Computed values

When Zn5MgO6 (Cm) (-0.75% equibiaxial strain in (001)) is calculated with PBE, the volume is 12 Å³ per atom. When CuGaPCl (R3m) (+4.5% uniaxial strain along [0001]) is calculated with PET-MAD-S 1.6 (machine-learned potential), the volume is 21 Å³ per atom. When WGeSiO6 (P2) is calculated with PBE, the volume is 19 Å³ per atom. We ran PBEsol on hexagonal GeO2 and found that its volume is 14 Å³ per atom. In the lab, GeO2 (P3121) shows a volume of 13.54 Å³/atom (298 K, diffraction). We ran PBEsol on Al4CuMgO8 (F-43m) and found that its volume is 9 Å³ per atom. When ZrN (P63/mmc) (-1.6% biaxial strain in the (0001) plane) is calculated with r2SCAN, the volume is 12 Å³ per atom. In the lab, unstrained ZrN (Fm-3m) shows a volume of 11.99 Å³/atom (diffraction). When NiCo2Si6 (P-3m1) (-1.5% equibiaxial strain in (0001)) is calculated with GFN1-xTB (tight binding), the volume is 14 Å³ per atom. We ran rigid-ion Morse (force field) on Mg2GeO4 (P-3m1) (+0.8% strain applied along the [11-20] axis) and found that its volume is 11 Å³ per atom. In the lab, unstrained Mg2GeO4 (Fd-3m) shows a volume of 10.01 Å³/atom (diffraction). We ran PBEsol on ordered In0.5Ga0.5AlO3 (R3) and found that its volume is 10 Å³ per atom. We ran PBE on GeSn5N8 (Pm) (+3% biaxial strain in the (001) plane) and found that its volume is 17 Å³ per atom. We ran GFN1-xTB (tight binding) on ordered Sn0.5Si2Ge1.5C (Cm) (+2% strain applied along the [001] axis) and found that its volume is 18 Å³ per atom. When CdSrF4 (P4/mmm) is calculated with PW91, the volume is 15 Å³ per atom.